First-principles data

Crystal & Symmetry & System & Theory & Remark & Result & experimental value \\
\hline
AlNi$_2$Si$_2$Ge & P2$_1$ & - & HSEsol+SOC & - & electronic DOS in a window of about ±0.4 eV centered on the Fermi energy 0.166 states/eV per atom & - \\
Ni$_5$ZrAs & P4/mmm & neutral Ni vacancy (12-fold site), 28-atom cell & r2SCAN & - & electronic DOS in a window of about ±0.4 eV centered on the Fermi energy 0.450 states/eV per atom & - \\
CoZrC & P$\bar{6}$2m & neutral C self-interstitial, 27-atom cell & HSE06 & - & electronic DOS in a window of about ±0.4 eV centered on the Fermi energy 0.194 states/eV per atom; spin polarization near E$_F$ 51.14 %; total spin magnetic moment of the cell 10.23 μB; maximum atom-resolved spin moment 1.540 μB & - \\
A15 Cr & - & substitutional Mg atom (14-fold site), 1 in 32 & r²SCAN+rVV10 & - & electronic DOS in a window of about ±0.4 eV centered on the Fermi energy 0.738 states/eV per atom & - \\
Cu2Sb-type AlMnGe & P4/nmm & - & TM & - & electronic DOS in a window of about ±0.4 eV centered on the Fermi energy 0.379 states/eV per atom; spin polarization near E$_F$ 5.77 %; maximum atom-resolved spin moment 2.137 μB & ordered moment = 1.4 μB (powder, for Mn, neutron diffraction) \\
Pt & Fm$\bar{3}$m & substitutional Mo atom, 1 in 27 & TM & - & electronic DOS in a window of about ±0.4 eV centered on the Fermi energy 1.352 states/eV per atom & - \\
Ir$_2$CaSrSi$_2$ & P4mm & neutral Sr vacancy, 24-atom cell & HSE06 & - & electronic DOS in a window of about ±0.4 eV centered on the Fermi energy 0.407 states/eV per atom & - \\
Ti4Nb4Mo4Co3Cu & P-43m & - & r2SCAN & - & electronic DOS in a window of about ±0.4 eV centered on the Fermi energy 0.741 states/eV per atom & - \\
W$_{2}$TiMoS$_{8}$ & Pmm2, no. 25 & - & HSE06 & - & electronic DOS in a window of about ±0.4 eV centered on the Fermi energy 0.163 states/eV per atom & - \\
In$_6$Ag$_2$Au$_5$Sb$_2$ & P1 & Pb on the In site (site 4 of 6), 1 in 12 & PBEsol & - & electronic DOS in a window of about ±0.4 eV centered on the Fermi energy 0.325 states/eV per atom & - \\
Ta$_2$Si & I4/mcm & Mg on the Si site, 25% Mg & v2-sregTM & - & electronic DOS in a window of about ±0.4 eV centered on the Fermi energy 0.610 states/eV per atom & - \\
4H-Ag & - & substitutional Ir atom (site 2 of 2), 1 in 36 & r²SCAN-L & doubtful: the k-mesh, or the interpolation on it, may be too coarse & electronic DOS in a window of about ±0.4 eV centered on the Fermi energy 0.317 states/eV per atom & - \\
VK$_2$FCl$_4$ & P4/mmm & neutral K vacancy, 32-atom cell & PBEsol & - & electronic DOS in a window of about ±0.4 eV centered on the Fermi energy 0.464 states/eV per atom; spin polarization near E$_F$ 100 %; total spin magnetic moment of the cell 7 μB; maximum atom-resolved spin moment 1.384 μB & - \\
GaIr$_2$LaGe & P4/nmm & - & PBEsol & - & electronic DOS in a window of about ±0.4 eV centered on the Fermi energy 0.575 states/eV per atom & - \\
famatinite Cu3SbS4 & I-42m & Ag substituting for Sb, 1 in 4 & r2SCAN & - & electronic DOS in a window of about ±0.4 eV centered on the Fermi energy 0.425 states/eV per atom & - \\
modified-fluorite RuO$_2$ & - & Ca on the Ru site, 1 in 8 & OFR2 & - & electronic DOS in a window of about ±0.4 eV centered on the Fermi energy 0.615 states/eV per atom & - \\
SnSi5C2Ge4 & P1 & neutral Sn-on-Si antisite (site 5 of 5), 24-atom cell & LDA & doubtful: the cells may differ in a second way, such as a distortion that only some of them made, so their differences needn't come from the stated change & electronic DOS in a window of about ±0.4 eV centered on the Fermi energy 0.225 states/eV per atom & - \\
In$_6$La$_5$Sr & Immm & neutral La antisite on the In site (next to 6 In, 6 La and 2 Sr), 24-atom cell & r²SCAN+SOC & - & electronic DOS in a window of about ±0.4 eV centered on the Fermi energy 0.758 states/eV per atom & - \\
GaAl$_7$Co$_2$Rh$_2$Ir$_4$ & C2/m & close pair & HISS & doubtful & electronic DOS in a window of about ±0.4 eV centered on the Fermi energy 0.251 states/eV per atom & - \\
TiPd6Bi & P4/mmm & - & HSE06 & - & electronic DOS in a window of about ±0.4 eV centered on the Fermi energy 0.385 states/eV per atom & - \\
TiMo3S8 & Pmm2 & neutral S vacancy (site 1 of 4), 24-atom cell & LDA & - & electronic DOS in a window of about ±0.4 eV centered on the Fermi energy 0.233 states/eV per atom & - \\
InCr$_6$Si & Pm$\bar{3}$ & - & LDA & - & electronic DOS in a window of about ±0.4 eV centered on the Fermi energy 0.714 states/eV per atom & - \\
NbTiZr$_2$N$_4$ & P4mm & - & r2SCAN & - & electronic DOS in a window of about ±0.4 eV centered on the Fermi energy 0.369 states/eV per atom & - \\
AlCu$_2$Ca & R$\bar{3}$m & neutral Cu self-interstitial, 32-atom cell & PBEsol & - & electronic DOS in a window of about ±0.4 eV centered on the Fermi energy 0.439 states/eV per atom & - \\
TiPdZn2 & F-43m & - & OFR2 & - & electronic DOS in a window of about ±0.4 eV centered on the Fermi energy 0.483 states/eV per atom & - \\
Pt$_2$IrZr & P4/mmm & - & BEEF-vdW & - & electronic DOS in a window of about ±0.4 eV centered on the Fermi energy 0.553 states/eV per atom & - \\
Mo$_2$W$_3$Ta$_2$ & C2/m & - & r2SCAN & - & electronic DOS in a window of about ±0.4 eV centered on the Fermi energy 0.463 states/eV per atom & - \\
MgYAu2 & P63/mmc & Mn substituting for Mg, 1 in 8 & HSE06 & - & electronic DOS in a window of about ±0.4 eV centered on the Fermi energy 0.452 states/eV per atom; spin polarization near E$_F$ 0.58 %; total spin magnetic moment of the cell 4.134 μB; maximum atom-resolved spin moment 4.586 μB & - \\
In$_8$Rh$_4$Ir$_2$SrBa & P2/m & - & PBEsol & - & electronic DOS in a window of about ±0.4 eV centered on the Fermi energy 0.526 states/eV per atom; Hill shear modulus 41.94 GPa; Hill Young's modulus E$_H$ 106.5 GPa; maximum phonon frequency at Γ (simulation cell) 210.3 cm⁻¹; mixing enthalpy with respect to R$\bar{3}$m BaIrRh$_2$In$_4$ and R$\bar{3}$m SrIrRh$_2$In$_4$ 1.292 meV/atom; ν$_{VRH}$ 0.269 & - \\
MnMo$_5$Nb$_6$ & Immm & neutral Mo vacancy (site 3 of 3), 24-atom cell & HSE06 & - & electronic DOS in a window of about ±0.4 eV centered on the Fermi energy 0.640 states/eV per atom & - \\
Mo$_2$Ti$_2$C$_3$ & R$\bar{3}$m & neutral Ti vacancy, 28-atom cell & PBEsol & - & electronic DOS in a window of about ±0.4 eV centered on the Fermi energy 0.339 states/eV per atom & - \\
ZnTi$_4$GeC$_2$ & P$\bar{6}$m2 & - & optB88-vdW & - & electronic DOS in a window of about ±0.4 eV centered on the Fermi energy 0.537 states/eV per atom & - \\